Simulation summary

tetragonal Ge1 S2 Sn4 Te3 (space group I4mm, no. 107); LAK (remark: doubtful: the gap is so narrow that the bands may be crossed or inverted); computed minimum direct band gap: 0.231 eV
monoclinic Mn5 Pd3 Pt2 (space group P2/m, no. 10), under biaxial strain of +3.6% in the (010) plane, other dimensions fixed; DFT (PBE); magnetic moment per atom: 2.25 μB per atom
orthorhombic Cr2 Fe2 O9 Sc2 (space group Pbam, no. 55); PBE+U; magnetic moment per atom: 0.00 μB per atom
cubic iron palladium (space group Pm-3m, no. 221); r²SCAN+rVV10 (remark: not the ground state); magnetic moment per atom: 1.78 μB per atom; vs experimental value: FePd (disordered fcc, Fm-3m): saturation moment per atom 1.5 μB (298 K, atomically disordered)
GeSiN2O (space group Cc), +2% uniaxial strain along [010]; BLYP; computed minimum direct band gap: 3.299 eV
Rb2PdAgF6 (space group Fm-3m); r²SCAN+SOC; mean density of states in a window of roughly ±0.2 eV centred on E_F: 0.401 states/eV per atom
trigonal Co1 Ir1 Mo2 (space group P3m1, no. 156); r2SCAN meta-GGA; magnetic moment per atom: 0.34 μB per atom
Mg5ZnO6 (space group Cmmm); PBEsol+D3(BJ); hole effective mass (harmonic mean over directions): 0.819 m0
trigonal O1 Se1 Zn2 (space group P3m1, no. 156); DFT (PBE); computed bandgap energy: 0.00 eV
monoclinic Ag1 Cu2 Ni1 (space group P21/m, no. 11), (010)-plane biaxial strain: -1%; r2SCAN meta-GGA; computed bandgap energy: 0.00 eV
orthorhombic Ag1 Al1 Cu1 Pt1 (space group Pmmm, no. 47), (001)-plane biaxial strain: +2%; DFT-LDA; mean density of states in a window of roughly ±0.2 eV centred on E_F: 0.382 states/eV per atom; mean Fermi speed: 6.759 10⁵ m/s; strain energy: 7.618 meV/atom; mean in-plane stress (negative in compression): 4.327 GPa
rhombohedral Ga1 N5 Sc3 Y1 (space group R3m, no. 160); WC; computed minimum direct band gap: 1.197 eV
trigonal Mg1 O2 Zn1 (space group P3m1, no. 156), under biaxial strain of +1.5% in the (0001) plane, other dimensions fixed; DFT (PBEsol); mean nearest-neighbor separation: 1.994 angstrom; shortest center-to-vertex distance in the Mg coordination polyhedron: 1.988 angstrom; largest Mg–ligand distance in the first coordination shell: 2.009 angstrom
Se4 V1 Zr1, freestanding sheet; HSE06 hybrid DFT; maximum site-projected spin moment: 1.678 μ_B
hexagonal Mo1 S1 Se1 (space group P63mc, no. 186), uniaxial [1-100] strain of -0.8%; GFN1-xTB (tight binding) (remark: doubtful: it relaxed to a cell whose proportions differ from the given one's by over 8%; without LO-TO splitting); highest optical phonon frequency at Γ: 366 cm⁻¹; vs experimental value: Mo1 S1 Se1 (P3m1): highest zone-centre phonon 442 cm⁻¹ (film, 1 layer, 10 K, Raman)
L10 NiFe (space group P4/mmm), started as P4/mmm; PW91; magnetic moment per atom: 1.63 μB per atom; vs experimental value: Fe0.5Ni0.5 (alloy, Fm-3m): saturation moment per atom 1.65 μB (magnetisation)
orthorhombic As1 Bi1 O4 (space group Cmcm, no. 63); CHGNet 0.3.0 (machine-learned potential) (remark: without LO-TO splitting); highest optical phonon frequency at Γ: 761 cm⁻¹
monoclinic Pb2 S6 Sb1 Ta1 (space group C2/m, no. 12); DFT (PBE); heat of formation: -0.50 eV/atom
trigonal Mg1 O6 Zn5 (space group P3m1, no. 156); PBE0@PBE; computed minimum direct band gap: 3.410 eV
tetragonal Al2 Ir1 Ti1 (space group I4/mmm, no. 139); SevenNet-0 (machine-learned potential) (remark: doubtful); V/N: 14.9 Å³ per atom
germanium(II) selenide, freestanding sheet, strained +2% along both in-plane axes; HSE06@PBE; CBM depth below vacuum: 3.31 eV
Ge7Si (space group Amm2); DFT (PBEsol); heat of formation: 0.01 eV/atom
cubic Li1 Pt1 Si1 (space group F-43m, no. 216); MACE-MPA-0 (machine-learned potential); V/N: 15.6 Å³ per atom
tetragonal lutetium orthotantalate (space group P-4m2, no. 115); DFT (PBE) (remark: doubtful: it includes the strain energy of another functional's geometry); heat of formation: -2.97 eV/atom